Simulation summary

r²SCAN gives A-Gd2O3 a largest spin moment on one atom of 6.828 μB.

PBE gives calcite-type CoCO3 a largest spin moment on one atom of 2.576 μB.

PBE predicts that Mn2CoZnF8 (P2/m, No. 10) has a largest spin moment on one atom of 4.479 μB and an energy of mixing from Co3ZnF8 and Mn3ZnF8 in the P2/m structure of 3.429 meV/atom.

LDA predicts that a sheet of MnGeCl6 (R3) (2 layers) has a largest spin moment on one atom of 4.274 μB.

PBE0 gives V_Si[0] (site 1 of 5) in Sn4Ge3Si5 (Cm, No. 8) (36-atom cell) a largest spin moment on one atom of 0.000 μB.

PBEsol predicts that V_C[0] in 3C-SiC (54-atom cell) has a largest spin moment on one atom of 0.000 μB.

HSE06 gives ZnCdNi4O8 (F-43m) a largest spin moment on one atom of 1.143 μB.

r2SCAN+rVV10 gives LiCoF4 (P21/c, No. 14) (remark: not the ground state) a largest spin moment on one atom of 3.055 μB. Experiment gives it an ordered moment of 3.62 μB (for Co, at 2 K, by neutron diffraction, on a powder).